DFT results

crystal	space group	case	functional	remark	result	experiment
NbWReS6	-	sheet	HSE06@PBE	-	calculated direct band gap 1.884 eV	-
hcp Co	P63/mmc	+2.4% biaxial strain in the (0001) plane	EAM (force field)	without LO-TO splitting	ω$_{max}$(Γ) 363 cm⁻¹	-
alpha-dirhodium trioxide	-	+1% isotropic strain within the (0001) plane	PBE	-	lowest optical phonon frequency at Γ (imaginary shown as negative) 186.6 cm⁻¹	-
Pb$_{2}$NbTiO$_{6}$	P4/mmm	-	LDA	-	cell volume per atom 12 Å³/atom	-
YNbO$_{4}$ (yttrium orthoniobate)	P2/c	+1.6% isotropic strain within the (001) plane	PBEsol	-	calculated direct band gap 3.722 eV	unstrained YNbO4 (monoclinic fergusonite, C2/c): band gap = 4.55 eV (powder, UV-vis diffuse reflectance)
ordered Zr$_{0.25}$Ti$_{0.75}$O$_{2}$	Immm	-1% isotropic strain within the (001) plane	PBEsol	-	calculated E$_{g}$ 2.0 eV	-
In$_{3}$GaAs$_{3}$Bi	Amm2	-	MACE-MPA-0 (machine-learned potential)	-	cell volume per atom 31 Å³/atom	-
defect chalcopyrite cadmium selenogallate	-	-	PBE	-	average electron effective mass 0.14 m_e	electron mass = 0.14 m_e (single crystal, 13 K, analysis of measured exciton spectra)
ordered Hf$_{0.25}$Ti$_{0.75}$O$_{2}$	P-42m	keeping the HfZr$_{3}$O$_{8}$ lattice	PBE	-	calculated direct band gap 2.034 eV	-
ordered Cd$_{0.25}$Zn$_{0.75}$Se$_{0.25}$Te$_{0.75}$	Pmm2	-	HSE06	-	calculated direct band gap 1.955 eV	-
SbO2	Fm-3m	-	LDA	-	calculated E$_{g}$ 0.0 eV	SbO2 (Pna21): band gap = 3.26 eV (powder, UV-vis absorption at room temperature)
Al3PAs2	P3m1	-	PET-OMat-S (machine-learned potential)	without LO-TO splitting	ω$_{max}$(Γ) 419 cm⁻¹	-
Li6NbAsO8	P2	+3% uniaxial strain along [010]	PET-MAD-S 1.6+D3(BJ) (machine-learned potential)	-	cell volume per atom 9 Å³/atom	-
SiO$_{2}$ (silicon(IV) oxide)	C2	-	HSE06@PBE	-	calculated E$_{g}$ 7.5 eV	SiO2 (α-quartz, P3121): band gap = 8.9 eV
PrYAl$_{4}$	F-43m	-1% isotropic strain within the (001) plane	PBE	-	cell volume per atom 21 Å³/atom	-
SrTl	Pm-3m	+1.2% biaxial strain in the (001) plane	MACE-MPA-0 (machine-learned potential)	without LO-TO splitting	ω$_{max}$(Γ) 80 cm⁻¹	-